{"formula": "manganese germanide (Mn2Ge)", "sg": "I4/mmm, tetragonal", "xc": "r2SCAN", "volume [Å³/atom]": 15}
{"formula": "barium tin bromide (Ba3SnBr2)", "sg": "Immm, orthorhombic", "xc": "r²SCAN+rVV10", "volume [Å³/atom]": 41}
{"formula": "copper nickel germanide (Cu2NiGe)", "sg": "I4/mmm, tetragonal", "xc": "r2SCAN", "volume [Å³/atom]": 12}
{"formula": "tantalum niobium carbide (TaNbC)", "sg": "Pnma, orthorhombic", "xc": "r2SCAN", "volume [Å³/atom]": 14}
{"formula": "La2Pt3Ge4Si", "sg": "P-4m2, tetragonal", "xc": "r2SCAN", "volume [Å³/atom]": 20}
{"formula": "MgRhAuIn intermetallic", "sg": "P4mm, tetragonal", "xc": "r2SCAN", "volume [Å³/atom]": 17}
{"formula": "RhPt5", "sg": "C2/m", "xc": "r2SCAN", "volume [Å³/atom]": 15}
{"formula": "silver niobium oxide (Ag2Nb4O11)", "sg": "R3c, rhombohedral", "xc": "r2SCAN", "volume [Å³/atom]": 12, "expt.": "Ag2Nb4O11 (Cc): volume 12.12 Å³/atom (diffraction)"}